First-principles data

Formula; Space group; System; Functional; Remark; Result; experimental value
Ba2SiN2Cl2; C2/m; at 2 GPa; DFT (PBE); -; "Voigt–Reuss–Hill shear modulus 11.73 GPa; Young's modulus (Voigt–Reuss–Hill average) 32.05 GPa"; -
CSi15; Amm2; -; GFN1-xTB (tight binding); -; "Voigt–Reuss–Hill shear modulus 46.55 GPa; Young's modulus (Voigt–Reuss–Hill average) 119.0 GPa"; -
C15 LuAl2; -; -; PET-OMat-S (machine-learned potential); -; "Voigt–Reuss–Hill shear modulus 63.25 GPa; Young's modulus (Voigt–Reuss–Hill average) 151.0 GPa; stiffness matrix element C11 173.0 GPa; stiffness matrix element C12 36.75 GPa; stiffness matrix element C44 60.19 GPa"; -
ZB GaAs; -; -; DFT (PBE); -; "Voigt–Reuss–Hill shear modulus 38.92 GPa; Young's modulus (Voigt–Reuss–Hill average) 95.02 GPa; stiffness matrix element C11 93.69 GPa; stiffness matrix element C12 38.22 GPa; stiffness matrix element C44 48.84 GPa"; shear modulus 46.6 GPa, Young's modulus 116 GPa, C11 119 GPa (zincblende, 300 K, recommended value), C12 53.5 GPa (zincblende), C44 59.44 GPa (single crystal, 300 K)
Mn2PtPd; Pmmm; -; MACE-MPA-0 (machine-learned potential); not the ground state; "Voigt–Reuss–Hill shear modulus 50.64 GPa; Young's modulus (Voigt–Reuss–Hill average) 138.0 GPa; ν_H 0.363; isotropic aggregate V_P 4.567 km s⁻¹; S-wave velocity of the polycrystalline material 2.119 km s⁻¹; θ_D from the mean sound velocity 287.2 K"; -
ordered Mg0.5Zn0.5SnO3; R3; -; SevenNet-l3i5 (machine-learned potential); -; "Voigt–Reuss–Hill shear modulus 56.44 GPa; Young's modulus (Voigt–Reuss–Hill average) 149.4 GPa; stiffness matrix element C11 264.6 GPa; stiffness matrix element C12 122.8 GPa; stiffness matrix element C13 79.09 GPa; stiffness matrix element C33 202.5 GPa"; -
InGaGe; P6_3/mmc; -; PET-OMat-S (machine-learned potential); doubtful: it relaxed to a cell whose proportions differ from the given one's by over 8%; "Voigt–Reuss–Hill shear modulus 9.74 GPa; Young's modulus (Voigt–Reuss–Hill average) 26.86 GPa; stiffness matrix element C11 67.40 GPa; stiffness matrix element C12 46.72 GPa; stiffness matrix element C13 28.84 GPa; stiffness matrix element C33 32.32 GPa"; -
Heusler Co2FeIn; -; -; SevenNet-0 (machine-learned potential); -; "Voigt–Reuss–Hill shear modulus 43.15 GPa; Young's modulus (Voigt–Reuss–Hill average) 120.6 GPa; stiffness matrix element C11 236.5 GPa; stiffness matrix element C12 177.5 GPa; stiffness matrix element C44 55.68 GPa; ν_H 0.398"; -